Simulation summary

Q: What does LDA give for SbAs (antimony arsenide) (R3m)?
A: The volumetric mass density is 6.626 g/cc, the average nearest-neighbor distance is 2.726 angstrom, the average bond length from Sb to its 6 closest atoms is 2.924 angstrom and the average bond length from As to its 6 closest atoms is 2.924 angstrom.
Experimentally, SbAs (allemontite, R-3m) has a density of 6 g/cm³.

Q: What does PBE give for ordered GaSb₀.₇₅P₀.₂₅ (P-43m)?
A: The volumetric mass density is 5.095 g/cc, the average nearest-neighbor distance is 2.542 angstrom, the unit-cell parameter a is 6.037 angstrom and the average bond length from Sb to its 4 closest atoms is 2.667 angstrom.

Task: estimate the PBE result for the Mg-Cu-Au-Sn compound Mg₂CuAuSn₂ (P-4m2).
Answer: volumetric mass density 6.981 g/cc, average nearest-neighbor distance 2.720 angstrom, average bond length from Cu to its 8 closest atoms 2.725 angstrom and average bond length from Au to its 8 closest atoms 2.805 angstrom

Task: estimate the PBE result for the ruthenium nickel silicide Ru₃Ni₂Si₁₀ (Immm).
Answer: volumetric mass density 5.388 g/cc, average nearest-neighbor distance 2.373 angstrom, unit-cell parameter a 3.835 angstrom, lattice constant b 5.786 angstrom, length of lattice vector c 19.48 angstrom and average bond length from Ru to its 8 closest atoms 2.458 angstrom

Q: What does PBE+D3(BJ) give for TeS2 (C2)?
A: The volumetric mass density is 4.306 g/cc, the average nearest-neighbor distance is 2.238 angstrom, the lattice constant b is 3.969 angstrom, the length of lattice vector c is 4.982 angstrom, the ∠(a, c) of the conventional cell is 90.89 degrees and the average bond length from S to its 2 closest atoms is 2.310 angstrom.

Q: What does PBE give for Mg6Al3BS12 (Pm)?
A: The volumetric mass density is 2.308 g/cc, the average nearest-neighbor distance is 2.244 angstrom, the unit-cell parameter a is 6.032 angstrom, the lattice constant b is 11.08 angstrom, the length of lattice vector c is 6.709 angstrom and the ∠(a, c) of the conventional cell is 93.29 degrees.

Task: estimate the PBE result for ordered Al₀.₅In₀.₅Sb (P-4m2).
Answer: volumetric mass density 4.835 g/cc, average nearest-neighbor distance 2.749 angstrom, average bond length from In to its 4 closest atoms 2.848 angstrom and average bond length from Al to its 4 closest atoms 2.716 angstrom

Q: What does PBE give for Ba2SrSnHf4O12 (I4/mmm)?
A: The volumetric mass density is 7.963 g/cc, the average nearest-neighbor distance is 2.248 angstrom, the unit-cell parameter a is 5.892 angstrom, the length of lattice vector c is 16.66 angstrom, the average bond length from Sr to its 12 closest atoms is 2.924 angstrom and the average bond length from Sn to its 12 closest atoms is 2.937 angstrom.

Q: What does PBE give for ordered AgBr₀.₂₅Cl₀.₇₅ (Pm-3m)?
A: The volumetric mass density is 5.630 g/cc, the average nearest-neighbor distance is 2.835 angstrom, the unit-cell parameter a is 5.669 angstrom, the average bond length from Cl to its 6 closest atoms is 2.835 angstrom and the average bond length from Br to its 6 closest atoms is 2.835 angstrom.

Q: What does PBEsol give for PdPtGeSi (Pm)?
A: The volumetric mass density is 10.86 g/cc, the average nearest-neighbor distance is 2.445 angstrom, the unit-cell parameter a is 5.637 angstrom, the lattice constant b is 3.594 angstrom, the length of lattice vector c is 6.072 angstrom and the ∠(a, c) of the conventional cell is 90.42 degrees.

Q: What does PBEsol give for ordered InSb₀.₂₅As₀.₇₅ (P-43m)?
A: The volumetric mass density is 5.654 g/cc, the average nearest-neighbor distance is 2.665 angstrom, the unit-cell parameter a is 6.185 angstrom, the average bond length from As to its 4 closest atoms is 2.651 angstrom and the average bond length from Sb to its 4 closest atoms is 2.764 angstrom.

Q: What does PBE give for β-NaFeO2-type magnesium silicon nitride?
A: The volumetric mass density is 3.081 g/cc, the average nearest-neighbor distance is 1.836 angstrom, the unit-cell parameter a is 5.309 angstrom, the lattice constant b is 6.495 angstrom, the length of lattice vector c is 5.027 angstrom and the average bond length from Mg to its 4 closest atoms is 2.105 angstrom.
Experimentally, it has a density of 3140 kg/m³ (ceramic, 300 K) and a = 5.282, b = 6.459, c = 4.986 Å (293 K, powder XRD, on the paper's own axes).

Q: What does PBEsol give for Mg₆P₃Br₂Cl (R32)?
A: The volumetric mass density is 2.543 g/cc, the average nearest-neighbor distance is 2.601 angstrom, the unit-cell parameter a is 7.876 angstrom, the length of lattice vector c is 15.82 angstrom, the average bond length from Cl to its 5 closest atoms is 2.574 angstrom and the average bond length from Br to its 5 closest atoms is 2.658 angstrom.

Q: What does PBE give for SrSO₃ (strontium sulphite) (P2₁/m)?
A: The volumetric mass density is 3.768 g/cc, the average nearest-neighbor distance is 1.767 angstrom, the unit-cell parameter a is 4.478 angstrom, the lattice constant b is 5.341 angstrom, the length of lattice vector c is 6.459 angstrom and the ∠(a, c) of the conventional cell is 106.9 degrees.
In experiments on SrSO3 (orthorhombic), the density is 3.9 g/cm³.

Task: estimate the PBEsol result for the niobium silver aluminum silicide Nb₄Ag₃Al₆Si₃ (Pmm2).
Answer: volumetric mass density 6.189 g/cc, average nearest-neighbor distance 2.633 angstrom, unit-cell parameter a 3.710 angstrom, lattice constant b 7.582 angstrom, length of lattice vector c 8.979 angstrom and average bond length from Ag to its 12 closest atoms 2.833 angstrom

Q: What does PBE give for In₆Sb₂AsP₃ (P31m)?
A: The volumetric mass density is 5.055 g/cc, the average nearest-neighbor distance is 2.645 angstrom, the unit-cell parameter a is 7.597 angstrom, the length of lattice vector c is 7.231 angstrom, the average bond length from As to its 4 closest atoms is 2.651 angstrom and the average bond length from Sb to its 4 closest atoms is 2.815 angstrom.

Task: estimate the PBE+D3(BJ) result for Mo3Se5S (Cm).
Answer: volumetric mass density 6.839 g/cc, average nearest-neighbor distance 2.470 angstrom, unit-cell parameter a 5.647 angstrom, lattice constant b 9.780 angstrom, length of lattice vector c 6.558 angstrom and ∠(a, c) of the conventional cell 106.6 degrees

Task: estimate the PBEsol result for Pb₃SiSn₄ (Cm).
Answer: volumetric mass density 6.661 g/cc, average nearest-neighbor distance 2.767 angstrom, unit-cell parameter a 15.37 angstrom, lattice constant b 4.623 angstrom, length of lattice vector c 8.007 angstrom and ∠(a, c) of the conventional cell 99.84 degrees

Q: What does PBEsol give for Ni₃PdGeSi₃ (Pm)?
A: The volumetric mass density is 7.102 g/cc, the average nearest-neighbor distance is 2.313 angstrom, the unit-cell parameter a is 5.305 angstrom, the lattice constant b is 3.375 angstrom, the length of lattice vector c is 5.738 angstrom and the ∠(a, c) of the conventional cell is 90.05 degrees.

Q: What does PBEsol give for Ba₂SrZrTi₂O₉ (P-3m1)?
A: The volumetric mass density is 5.917 g/cc, the average nearest-neighbor distance is 2.143 angstrom, the unit-cell parameter a is 5.678 angstrom, the length of lattice vector c is 6.967 angstrom, the average bond length from Ba to its 12 closest atoms is 2.851 angstrom and the average bond length from Sr to its 12 closest atoms is 2.822 angstrom.

Task: estimate the r2SCAN result for the manganese iron antimonide MnFeSb (P-62m).
Answer: volumetric mass density 7.913 g/cc, average nearest-neighbor distance 2.622 angstrom, unit-cell parameter a 7.052 angstrom, length of lattice vector c 3.399 angstrom and average bond length from Sb to its 9 closest atoms 2.681 angstrom

Task: estimate the LDA result for Ba2Ca2Hf3TiO12 (P-4).
Answer: volumetric mass density 7.343 g/cc, average nearest-neighbor distance 2.118 angstrom, unit-cell parameter a 5.602 angstrom, length of lattice vector c 8.144 angstrom, average bond length from Ti to its 6 closest atoms 1.969 angstrom and average bond length from Hf to its 6 closest atoms 2.055 angstrom

Q: What does PBE give for L10 AgAu (P4/mmm)?
A: The volumetric mass density is 14.24 g/cc, the average nearest-neighbor distance is 2.908 angstrom, the average bond length from Au to its 12 closest atoms is 2.929 angstrom and the average bond length from Ag to its 12 closest atoms is 2.929 angstrom.

Task: estimate the r2SCAN result for AlB3P4 (P-43m).
Answer: volumetric mass density 2.745 g/cc, average nearest-neighbor distance 2.060 angstrom, unit-cell parameter a 4.804 angstrom, average bond length from B to its 4 closest atoms 2.036 angstrom and average bond length from Al to its 4 closest atoms 2.229 angstrom

Task: estimate the r2SCAN result for cubic CsPbBr3 (Pm-3m).
Answer: volumetric mass density 4.585 g/cc, average nearest-neighbor distance 3.218 angstrom, unit-cell parameter a 5.944 angstrom and average bond length from Br to its 2 closest atoms 2.972 angstrom
Experimentally, it has a = 5.874 Å (perovskite, high-temperature form). Experimentally, CsPbBr3 (orthorhombic, Pnma) has a density of 4.87 g/cm³ (300 K).

Q: What does PBE give for MgZnS2 (P-4m2)?
A: The volumetric mass density is 2.957 g/cc, the average nearest-neighbor distance is 2.394 angstrom, the average bond length from Zn to its 4 closest atoms is 2.376 angstrom and the average bond length from Mg to its 4 closest atoms is 2.449 angstrom.

Q: What does r2SCAN give for pyrochlore lanthanum hafnium oxide (Fd-3m)?
A: The volumetric mass density is 7.998 g/cc, the average nearest-neighbor distance is 2.149 angstrom, the unit-cell parameter a is 10.74 angstrom and the average bond length from Hf to its 6 closest atoms is 2.082 angstrom.
Experimentally, La2Hf2O7 (Fd-3m) has a density of 7.84 g/cm³ (pyrochlore) and a = 10.77 Å (pyrochlore).

Q: What does PBEsol give for Be4SeS3 (P-43m)?
A: The volumetric mass density is 2.955 g/cc, the average nearest-neighbor distance is 2.119 angstrom, the unit-cell parameter a is 4.914 angstrom, the average bond length from Se to its 4 closest atoms is 2.187 angstrom and the average bond length from S to its 4 closest atoms is 2.109 angstrom.

Q: What does r2SCAN give for AlGa₇As₄Sb₄ (P3m1)?
A: The volumetric mass density is 5.219 g/cc, the average nearest-neighbor distance is 2.514 angstrom, the unit-cell parameter a is 8.337 angstrom, the length of lattice vector c is 6.882 angstrom, the average bond length from Ga to its 4 closest atoms is 2.562 angstrom and the average bond length from Al to its 4 closest atoms is 2.573 angstrom.

Q: What does PBE give for MnZnCoGaN (Pmmm)?
A: The volumetric mass density is 7.197 g/cc, the average nearest-neighbor distance is 2.103 angstrom, the average bond length from Mn to its 2 closest atoms is 1.985 angstrom and the average bond length from Zn to its 2 closest atoms is 2.031 angstrom.

Task: estimate the PBEsol result for Fe6CoNiB8 (C2).
Answer: volumetric mass density 7.215 g/cc, average nearest-neighbor distance 1.946 angstrom, unit-cell parameter a 4.110 angstrom, lattice constant b 14.70 angstrom, length of lattice vector c 4.110 angstrom and ∠(a, c) of the conventional cell 90.29 degrees

Q: What does PBEsol give for CoNiAsP (Pmm2)?
A: The volumetric mass density is 7.277 g/cc, the average nearest-neighbor distance is 2.318 angstrom, the unit-cell parameter a is 3.469 angstrom, the lattice constant b is 4.916 angstrom, the length of lattice vector c is 5.984 angstrom and the average bond length from As to its 6 closest atoms is 2.371 angstrom.